Formula; Symmetry; Functional; Remark; Formation energy [eV/atom]; experiment
InGa5Al4P6Sb4; Cm; SG4; -; -0.17; -
NbNi3; P63/mmc; DFT (LDA); doubtful: it includes the strain energy of another functional's geometry; -0.32; NbNi3 (Pmmn): formation enthalpy = -127.2 kJ/mol (powder, calorimetry)
Ta2VMn2Co; Cmcm; DFT-PBEsol; -; -0.26; -
Zr2TiGe2; P4/mbm; r²SCAN+SOC; -; -0.85; -
La6CO5; C2/m; WC; doubtful: it includes the strain energy of another functional's geometry; -2.57; -
Gd2Ge2O7; C2/m; DFT-r2SCAN; doubtful: it includes the strain energy of another functional's geometry; -2.80; -
MgIn6Sn2; P-3m1; DFT-r2SCAN; -; 0.03; -
ScAlInTe4; Imma; BLYP; doubtful: it includes the strain energy of another functional's geometry; -0.67; -
TiTaIn2; P4/mmm; DFT-r2SCAN; -; -0.06; -
MnAgZn; P4/nmm; DFT-HSE06; doubtful: it includes the strain energy of another functional's geometry; 0.69; -
RbHI2; I4/mcm; vdW-DF-cx; -; -1.18; -
LaFI2; P63/mmc; BLYP+D3(BJ); -; -2.96; -
Rb3RhF6; P-3m1; SevenNet-0 (machine-learned potential); -; -2.33; -
SrAgCu; P-6m2; TM; doubtful: it includes the strain energy of another functional's geometry; 0.01; -
Ru7Rh2Ni; P3m1; PET-OMat-S (machine-learned potential); -; 0.02; -
IrAlO4; P21/c; DFT-PBEsol; -; -1.79; -
Bi2Sb4S4Te5; Cm; PET-MAD-S 1.6+D3(BJ) (machine-learned potential); -; -0.27; -
Ga2AlAsTe3; Cm; DFT-r2SCAN; -; -0.44; -
monoclinic WO3; P21/c; DFT-r2SCAN; -; -2.31; formation enthalpy = -200.84 kcal/mol (298 K)
zinc-blende BePo; F-43m; DFT-r2SCAN; -; -0.13; -
TaMn2Si; Fm-3m; DFT-r2SCAN; doubtful: it includes the strain energy of another functional's geometry; -0.26; -
Ba2V2O7; C2/m; DFT-PBEsol; -; -2.81; -
CoPt2Ni3; P-3m1; DFT (LDA); doubtful: it includes the strain energy of another functional's geometry; 0.07; -
Pt5NiGe3; Amm2; WC; doubtful: it includes the strain energy of another functional's geometry; -0.31; -